Simulation summary

## ThCu2Si2 (P4/nmm), (100) surface, 4.1 Å film
PBEsol results
surface energy: 1.6 J/m²

## Sr3CaHF7 (Amm2), neutral missing F atom (V_F) (site 4 of 5), 24 atoms/cell
PW91 results
net spin moment of the cell: 1 μB
largest spin moment on one atom: 0.031 μB

## Ag2CuSn (Pmn2_1)
LDA results
formation energy: 0.0 eV per atom

## Nb2CAs MAX phase, neutral missing As atom (V_As), 32 atoms/cell
r2SCAN results
mean outward shift of the defect site's first shell of neighbours: 0.028 Å
largest shift of a host atom: 0.041 Å

## Ti3GaAl2, (001)-oriented slab, approximately 14 Å in thickness, {101}-oriented in the parent tetragonal frame, tin in place of the outermost aluminum
rev-vdW-DF2 results
density of states within about 0.2 eV of the Fermi level: 0.865 states/eV per atom

## beta-NiAl
PBEsol results
formation energy: -0.7 eV per atom
expt.: formation enthalpy = -118.4 kJ/mol (cubic, 298 K)

## AlGa2N3 (Cmc2_1), substitutional O impurity at the N site (O_N) (next to 2 Al and 2 Ga), doped with 16.7% oxygen
PW91 results
remark: doubtful: the moment doesn't fit the electron count, so bands are partly filled on this k-mesh
calculated widest gap near the Fermi level: 1.779 eV
calculated gap between filled and empty levels: 0.000 eV
expt.: AlGa2N3 (alloy, P63mc): band gap = 4.09 eV (film, photoluminescence peak)

## Ba4F4BrClI2 (I4mm)
PBEsol results
shear modulus (Hill average): 15.30 GPa
Young's modulus (Hill average): 39.25 GPa
highest zone-centre vibration of the computed cell: 296.1 cm⁻¹
energy of mixing from Ba2F2BrI and Ba2F2ClI in the P4mm structure: 1.101 meV/atom
Poisson's ratio (Hill average): 0.282
longitudinal speed of sound in a polycrystal: 3.110 km/s